DFT results

Q: What does r2SCAN+D3(BJ)-ATM+SOC give for Kr (No. 194)?
A: The volume per atom is 47 A^3/atom.

Q: What does PET-OMat-S (machine-learned potential) give for Cu₂CoTiSe₄ (No. 121)?
A: The volume per atom is 22 A^3/atom.

Q: What does PET-OMat-S (machine-learned potential) give for AlB2-type WB₂ (No. 191)?
A: The volume per atom is 9 A^3/atom.
As measured, WB2 (P6/mmm) has a volume of 8.03 Å³/atom (diffraction).

Q: What does r²SCAN give for MoIrCo₅Al (No. 38) (-1.5% biaxial strain in the (100) plane)?
A: The volume per atom is 11 A^3/atom.